crystal; symmetry; case; theory; remark; result; measured
Sn2GeSiO8; Pmmm, No. 47; [010], [100] shear strain component = +3%; DFT (PBEsol); -; "orientationally averaged effective hole mass (harmonic average) 1.641 mₑ; total energy per atom referenced to zero strain 3.848 meV/atom; shear stress τ 3.925 GPa"; -
wurtzite aluminium nitride; P63mc, No. 186; [0001], [1-100] shear strain component = +2.25%; DFT-LDA; -; "mean clamped-ion dielectric constant 4.476; zero-frequency electronic refractive index (directional average) 2.116"; "unstrained AlN (P63mc): electronic permittivity = 4.6; unstrained AlN (wurtzite, P63mc): refractive index = 2.15 (300 K, infrared)"
ZnSiSe3; Cm, No. 8; -; rVV10; -; atomic volume 24.6 Å³ per atom; -
gold; I4/mmm, No. 139; -; DFT (PBEsol); -; "average DOS within approximately ±0.2 eV of the Fermi level 0.288 states/eV per atom; Fermi velocity averaged over the Fermi surface 13.69 10⁵ m/s"; -
In2PAs; P-4m2, No. 115; biaxial ε∥ = +3%, (001) plane; revPBE; without LO-TO splitting; top zone-centre optical mode 266 1/cm; -
ThCr2Si2-type BaPd2As2; I4/mmm, No. 139; biaxial ε∥ = +2.4%, (001) plane; PET-MAD-S 1.6 (machine-learned potential); -; atomic volume 21.7 Å³ per atom; -
hafnium zirconate; Cmmm, No. 65; ε_[100] = +1%, uniaxial; HSE06@PBE; -; computed minimum direct band gap 5.587 eV; -
scandium iron telluride ScFeTe3; Pm-3m, No. 221; -; DFT-LDA; doubtful; atomic volume 24.3 Å³ per atom; -
niobium manganese nitride NbMnN; I-4m2, No. 119; -; DFT (PBE); -; atomic volume 12.4 Å³ per atom; -
Rb2NiF6; Fm-3m; +3% biaxial strain in the (001) plane; AM05; doubtful; CBM effective mass 4.20 mₑ; -
magnesium zinc oxide MgZnO2; Pm, No. 6; biaxial ε∥ = -1%, (010) plane; HSE06@PBE; -; computed minimum direct band gap 3.574 eV; MgZnO2 (alloy, P63mc): band gap = 4.5 eV (film)
hafnium tungsten oxide HfWO5; C2, No. 5; biaxial ε∥ = +2.4%, (100) plane; MACE-MPA-0 (machine-learned potential); -; "total energy per atom referenced to zero strain 10.31 meV/atom; average in-plane stress (σxx + σyy)/2 (tensile > 0) 5.144 GPa"; -
SnGe2SiO8; C2/m, No. 12; -; HSE06@PBE; -; computed energy gap 4.12 eV; -
intermetallic MnCo4Ni3; P-4m2, No. 115; -; SevenNet-l3i5 (machine-learned potential); without LO-TO splitting; top zone-centre optical mode 281 1/cm; -
LaYRu6Sn4; P6/mmm; -; DFT (PBEsol); -; atomic volume 19.3 Å³ per atom; -
InGaN2; Pmn21; +2% biaxial strain in the (001) plane; GFN1-xTB (tight binding); -; atomic volume 15.3 Å³ per atom; -
paraelectric lithium metatantalate; -; at 12 GPa; DFT (PBEsol); -; ΔV/V0 -6.214 %; -
Ti3C2Ge; P63/mmc, No. 194; -; LAK; -; average DOS within approximately ±0.4 eV of the Fermi level 0.310 states/eV per atom; -
elemental tin; Pm-3m, No. 221; -; DFT (PBE); doubtful; "average DOS within approximately ±0.2 eV of the Fermi level 0.597 states/eV per atom; Fermi velocity averaged over the Fermi surface 13.07 10⁵ m/s"; -
scandium aluminum gallium nitride ScAlGa2N4; R3m, No. 160; biaxial ε∥ = +1.6%, (0001) plane; DFT (PBE); without LO-TO splitting; top zone-centre optical mode 667 1/cm; -
barium zirconium tin oxide Ba3ZrSn2O9; P-3m1, No. 164; -; r2SCAN meta-GGA; -; CBM effective mass 0.35 mₑ; -
hafnium zirconium chromium fluoride HfZr2CrF12; R-3m, No. 166; constrained to the HfZr2MoF12 lattice; DFT (PBEsol); -; "average nearest-neighbor distance ⟨dNN⟩ 2.017 Å; ⟨dNN⟩ (Cr site, 6-fold coordination) 2.123 Å"; -
L11 PtCu; R-3m, No. 166; -; PET-OMat-S (machine-learned potential); -; energy difference ΔE with respect to the Amm2 phase -205.2 meV/atom; -
C15 ScAl2; -; ε_[111] = -0.75%, uniaxial; DFT (PBE); -; "average DOS within approximately ±0.2 eV of the Fermi level 0.608 states/eV per atom; total energy per atom referenced to zero strain 0.515 meV/atom; stress along the uniaxial loading direction (positive for tension) -1.188 GPa"; -